According to HISS, MgW4Ir5 intermetallic [P4/mmm] has a density of states within about 0.2 eV of the Fermi level of 0.335 states/eV per atom. At the HSE06 level, a (100) slab of TiPd2Sn intermetallic (about 8 Å thick ({110} on the underlying tetragonal axes), with Ni for the outermost Pd) shows a density of states within about 0.2 eV of the Fermi level of 0.370 states/eV per atom, a spin polarisation near the Fermi level of 27.55 % and a largest spin moment on one atom of 1.458 μB. According to HSE06, Ru2CoNiAl4 intermetallic [I4/mmm] has a density of states within about 0.2 eV of the Fermi level of 0.290 states/eV per atom. According to r2SCAN, the (100) surface of In4GaTe5 [Immm] (8.6 Å film) has a density of states within about 0.2 eV of the Fermi level of 0.351 states/eV per atom. At the HSE06 level, the (10-10) surface of NbNi2 intermetallic [P63/mmc] (8.2 Å film) shows a density of states within about 0.2 eV of the Fermi level of 0.765 states/eV per atom. According to HSE06, Sn2ZnNiPt2La3 [Amm2] has a density of states within about 0.2 eV of the Fermi level of 0.521 states/eV per atom. At the r2SCAN level, the calcium zinc germanide CaZnGe [P-62m] shows a density of states within about 0.2 eV of the Fermi level of 0.084 states/eV per atom. At the LDA+U level, CuUPO [P4/nmm] shows a density of states within about 0.2 eV of the Fermi level of 0.048 states/eV per atom, a spin polarisation near the Fermi level of 31.49 % and a largest spin moment on one atom of 1.690 μB. Measurements on CuUPO (P4/nmm) find an ordered moment of 2.42 μB (for U, 2 K, neutron powder diffraction). At the HSE06 level, Si2CGe [C2/m] shows a density of states within about 0.2 eV of the Fermi level of 0.070 states/eV per atom. At the HISS level, Al2GaCuRh2Hf3 [Amm2] shows a density of states within about 0.2 eV of the Fermi level of 0.157 states/eV per atom. According to optB86b-vdW, SrMgIn3 intermetallic [I-4m2] has a density of states within about 0.2 eV of the Fermi level of 0.273 states/eV per atom. According to HSE06, the (10-10) surface of manganese zinc oxide Mn2ZnO6 [P-31m] (12.4 Å film) has a density of states within about 0.2 eV of the Fermi level of 0.110 states/eV per atom, a spin polarisation near the Fermi level of 100 % and a largest spin moment on one atom of 2.633 μB.